With r2SCAN with HSE06 band edges, we obtain for a S dopant on an O site (S$_\text{O}$) in α-zinc metaphosphate (C2/c, monoclinic) (site 8f at 0.12 0.07 0.66, in the growth that favours it most) (remark: further charges may be stable) a charge-state +4 formation energy (E$_{F}$ at the VB maximum) of -1.84 eV, a charge-state +3 formation energy (E$_{F}$ at the VB maximum) of -1.98 eV, a charge-state +2 formation energy (E$_{F}$ at the VB maximum) of -1.97 eV, a charge-state +1 formation energy (E$_{F}$ at the VB maximum) of -0.60 eV and a charge-state 0 formation energy (E$_{F}$ at the VB maximum) of 1.08 eV.

Calculations on a Fe dopant on a Sc site (Fe$_\text{Sc}$) in bismuth scandate (BiScO$_{3}$) (R3c, rhombohedral) with r2SCAN with HSE06 band edges (remark: further charges may be stable) yield a number of unpaired electrons in the +2 charge state of 3, a number of unpaired electrons in the 0 charge state of 5, a number of unpaired electrons in the -1 charge state of 4 and a number of unpaired electrons in the -3 charge state of 4.

Calculations on the (40-1) surface of Zr2TiTe6 (C2/m) (ending in Te over Te, Zr, Te and Ti) with r2SCAN+rVV10 yield a surface energy of 0.39 J m⁻².

Calculations on a (103)-oriented Fe2HoGe2 surface (I4/mmm) (top layer Fe, then Ge) with DFT (r2SCAN) yield a workfunction of 4.10 eV.

Calculations on a (111)-oriented surface of B2 iron monosilicide (outermost layer Si, subsurface Fe) with DFT (r2SCAN) yield a workfunction of 5.12 eV.

Calculations on L12 ZrPt3 (Pm-3m) with DFT (r2SCAN) yield a V/N of 16.3 Å³/atom. Experimentally, it has a volume of 15.88 Å³/atom (diffraction).

Calculations on the Sr–F complex (Sr$_\text{Hf}$–F$_\text{i}$) in baddeleyite-type hafnium oxide with hybrid DFT (HSE06) (remark: Sr_Hf–F_i(0) can rearrange into a lower defect; the host may rearrange around Sr_Hf–F_i(0); Sr_Hf–F_i can rearrange into a lower defect; shallow levels aren't counted) yield a maximum stable defect charge q of 0 e.

Calculations on an As dopant on a Te site (As$_\text{Te}$) in RhGeTe$_{3}$ (R$\bar{3}$, rhombohedral) (in the growth that favours it most) with r2SCAN+rVV10 with HSE06 band edges yield a charge-state 0 formation energy (E$_{F}$ at the VB maximum) of 1.09 eV and a charge-state -1 formation energy (E$_{F}$ at the VB maximum) of 1.19 eV.

With hybrid DFT (HSE06), we obtain for Ga on Ge's site in GeSi7 (P-43m) a (0/-) charge transition level above the VBM of 0.05 eV and a (0/-) charge transition level below the CBM of 0.92 eV.

Calculations on a vacant S site (Va$_\text{S}$) in Cs$_{2}$Ba$_{3}$Cu$_{2}$Sb$_{2}$S$_{10}$ (C2/m, monoclinic) (site 8j at 0.06 0.14 0.74, in the growth that favours it most) with r2SCAN+rVV10 with HSE06 band edges (remark: further charges may be stable; From another starting structure this defect rearranged the whole cell, so a lower form exists, its energies are upper limits, and its levels may be wrong) yield a midgap formation energy of 0.22 eV.

Calculations on a Fe dopant on a Mg site (Fe$_\text{Mg}$) in Bi$_{6}$MgO$_{8}$(SO$_{4}$)$_{2}$ (C2, monoclinic) with hybrid DFT (HSE06) yield a (+/0) charge transition level above the VBM of 2.09 eV and a (+/0) charge transition level below the CBM of 2.22 eV.

Calculations on the N–H complex (N$_\text{B}$–H$_\text{i}$) in h-boron nitride (P6$_{3}$/mmc, hexagonal) with hybrid DFT (HSE06) yield a (+/0) charge transition level above the VBM of 2.49 eV and a (+/0) charge transition level below the CBM of 3.06 eV.

With r2SCAN+rVV10, we obtain for a (100)-oriented surface of AuSeO$_{3}$ (P$\bar{1}$, triclinic) (outermost layer O, subsurface Se and O) a lowest empty surface level below the bottom of the conduction band of 0.13 eV and a directionally averaged tensile surface stress of 0.8 N/m.

Calculations on Ca on Al's site next to a vacancy of Al in alpha-Al2O3 (R-3c) with DFT (r2SCAN) (remark: Ca_Al–v_Al(+3) can rearrange into a lower defect; the host may rearrange around Ca_Al–v_Al(+3); Ca_Al–v_Al(+2) can rearrange into a lower defect; the host may rearrange around Ca_Al–v_Al(+2); Ca_Al–v_Al can rearrange into a lower defect) yield a (3+/2+) charge transition level above the VBM of -0.46 eV.

Calculations on H vacancy in C15H13ClN2O2S (P-1) (site 2i at 0.37 0.48 0.38) with r2SCAN+rVV10 with HSE06 band edges (remark: further charges may be stable) yield a zero-phonon energy for electron capture at a centre of charge 0 of 1.96 eV, a reorganization energy for electron capture by the q = 0 defect of 0.54 eV, an average phonon energy for electron capture in charge state 0 of 97 meV, a classical energy barrier to non-radiative electron capture by the defect in charge state 0 of 0.94 eV, an emission peak energy for radiative electron capture in charge state 0 of 1.42 eV and a full width at half maximum of the emission band at 300 K for electron capture at charge 0 of 0.55 eV.

Calculations on Pt vacancy in BaLa2PtO5 (P4/mbm) (in the growth that favours it most) with r2SCAN with HSE06 band edges (remark: further charges may be stable) yield a charge-state +2 formation energy (E$_{F}$ at the VB maximum) of 2.71 eV, a charge-state 0 formation energy (E$_{F}$ at the VB maximum) of 3.04 eV, a charge-state -1 formation energy (E$_{F}$ at the VB maximum) of 3.14 eV and a charge-state -2 formation energy (E$_{F}$ at the VB maximum) of 3.70 eV.